Simulation summary

orthorhombic TaFe7C (tantalum iron carbide) (Cmmm, no. 65), (221) slab by r2SCAN => work function 4.6 eV
orthorhombic CaHgSn intermetallic (Pnma, no. 62), (101) slab by r²SCAN+rVV10 => work function 3.6 eV
trigonal NiPd2 intermetallic (P-3m1, no. 164), (0001) slab by r2SCAN => work function 4.6 eV
LuCuO3 (P6122), (10-10) surface by r²SCAN+U => work function 6.1 eV
CoMnN (P4/mmm), (110) surface by r2SCAN => work function 3.8 eV
tetragonal Ti2MnC2H (P4/nmm, no. 129), (111) slab by r2SCAN => work function 4.0 eV
orthorhombic OsCu2Zn3 intermetallic (Cmmm, no. 65), (311) slab by r2SCAN => work function 4.8 eV
Th2Fe2In (Cmmm), (041) surface by r2SCAN => work function 3.4 eV
Pd2HgPb (Fm-3m), (211) surface by r²SCAN+rVV10 => work function 4.4 eV
trigonal ZrMnAs2 (zirconium manganese arsenide) (P-3m1, no. 164), (01-12) slab by r2SCAN => work function 4.8 eV
orthorhombic Ti4GaB6 (titanium gallium boride) (Cmmm, no. 65), (010) slab by PBEsol => work function 4.1 eV
Mn2Ir2Al (I4/mmm), (001) surface by r2SCAN => work function 3.1 eV
ZrNb3Fe8 (I-42d), (100) surface by r2SCAN => work function 3.9 eV
cubic Sc2PtAl intermetallic (Fm-3m, no. 225), (110) slab by r2SCAN => work function 3.8 eV
Li2Mg3VMo6N12 (P-31m), (11-20) surface by r2SCAN => work function 3.6 eV
cubic VMo intermetallic (Pm-3m, no. 221), (111) slab by r2SCAN => work function 4.1 eV
orthorhombic TiRhBi3 intermetallic (Cmmm, no. 65), (010) slab by r²SCAN+rVV10 => work function 4.1 eV
trigonal Li6Ni2CuN3 (lithium nickel copper nitride) (P-31m, no. 162), (11-20) slab by r2SCAN => work function 2.3 eV
kagome FeSn, (0001) slab by r2SCAN => work function 4.7 eV [experimental value: FeSn (hexagonal kagome (alternating Fe3Sn and Sn2 layers), P6/mmm): work function 4.1 eV (film, (0001) face, secondary electron cut-off photoemission)]
tetragonal Y4MgIrSi2 (yttrium magnesium iridium silicide) (I4/mcm, no. 140), (100) slab by r2SCAN => work function 3.6 eV
Fe8Si (R-3), (5-4-13) surface by r2SCAN => work function 4.0 eV
orthorhombic Nb5B2N2 (Cmmm, no. 65), (101) slab by r2SCAN => work function 3.6 eV
Fe3Ni4 (I4/mmm), (110) surface by r2SCAN => work function 4.9 eV
cubic HfSn intermetallic (P2_13, no. 198), (100) slab by PBEsol => work function 3.9 eV